DFT results

According to r²SCAN, Ba2ZnGe3 (P63/mmc, No. 194) has a formation energy of -0.6 eV atom⁻¹.
According to r²SCAN, Nb6MnIn (Pm-3, No. 200) has an intraband plasma frequency of 2.99 eV, a √⟨v_F²⟩ of 3.31 ×10⁵ m/s, an interconnect figure of merit ρλ of 20.0 ×10⁻¹⁶ Ω m² and a spin polarization P of the electric current of 45 %.
At the r2SCAN+SOC level, Hf2Ni2AlBi (I-42d, No. 122) shows a VB spin splitting of 0.00 meV, a conduction-band spin splitting of 0.00 meV and a conduction-band spin-splitting coefficient α of 0.17 eV Å.
At the r2SCAN+rVV10 level, CsRb4KSb2 (P-6m2, No. 187) shows a m_n* parallel to the (001) plane of 0.21 m_0 and an electron effective mass m_e* along the c direction of 0.14 m_0.
According to r²SCAN, Mn2GaC (R3m, No. 160) has a n(Mn 3d) per atom summed over filled states of 5.6, an occupied Mn 3d band centre relative to E_F of -2.89 eV, a n(Ga 4s) per atom summed over filled states of 1.2, an occupied Ga 4s band centre relative to E_F of -6.84 eV, a n(Ga 4p) per atom summed over filled states of 2.3 and an occupied Ga 4p band centre relative to E_F of -4.05 eV.
At the r2SCAN+U level, YCu3Pt4O12 (Im-3) shows a n(O 2p) per atom summed over filled states of 5.0 and an occupied O 2p band centre relative to E_F of -5.26 eV.
At the r2SCAN shifted to the HSE06 gap+SOC level, LiInI4 (P21/c, No. 14) shows a long-wavelength index of refraction of 2.09, an ε_inf of 4.36, a real refractive index (589 nm) of 2.20, a static electronic birefringence of 0.088, a birefringence at a wavelength of 589 nm of 0.110 and an Abbe number (ν_d) of 11.
At the r²SCAN level, SrMgPt2Al2 (P-3m1, No. 164) shows a formation energy of -0.9 eV atom⁻¹.
At the r2SCAN+rVV10 level, CsCuSeBr6 (C2) shows a formation energy of -0.6 eV atom⁻¹.
According to r²SCAN, LaYAu2Si2 (P-3m1) has a silicon electric field gradient (V_zz) of -1.16 ×10²¹ V/m² and a quadrupole asymmetry parameter for silicon of 0.00.
According to r²SCAN, ThOsH6 (R-3m, No. 166) has a n(Th 6d) per atom summed over filled states of 2.2, a centre of gravity of the occupied Th 6d states with respect to the top of the valence band of -3.32 eV, a n(Th 5f) per atom summed over filled states of 0.6, a centre of gravity of the occupied Th 5f states with respect to the top of the valence band of -1.51 eV, a n(Os 5d) per atom summed over filled states of 7.1 and a centre of gravity of the occupied Os 5d states with respect to the top of the valence band of -1.67 eV.
At the r²SCAN level, NdCuGa3 (I4mm, No. 107) (remark: metallic, and in good metals electrons carry most of the heat) shows a K/μ of 1.84, a longitudinal wave speed c_L of 4.57 km s⁻¹, a S-wave velocity V_S of 2.56 km s⁻¹, an average acoustic velocity of 2.85 km s⁻¹, a Debye temperature of 322 K and a minimum lattice thermal conductivity κ_min of 0.78 W m⁻¹ K⁻¹.
According to r²SCAN, γ-Ga has a volume of 18 Å3/atom. Measurements on it find a volume of 18.63 Å³/atom (220 K, diffraction).
According to r²SCAN, YFeIrGe2 (I-4m2, No. 119) has a magnitude of m_s(Fe) with SOC of 2.48 μB.
According to r²SCAN, BaCa2Zn6 (P6/mmm, No. 191) has a n(Ba 5p) per atom summed over filled states of 6.0, an occupied Ba 5p band centre relative to E_F of -13.58 eV, a n(Zn 3d) per atom summed over filled states of 10 and an occupied Zn 3d band centre relative to E_F of -7.34 eV.
According to r²SCAN, Pt2RhSb (P4/mmm, No. 123) has a shear modulus μ of 54.7 GPa, a modulus of elasticity in tension of 151 GPa, a Poisson's ratio of 0.38, a density ρ of 15.9 g/cm³, a bulk modulus −V(∂P/∂V) of 216 GPa and a universal elastic anisotropy index of 0.13.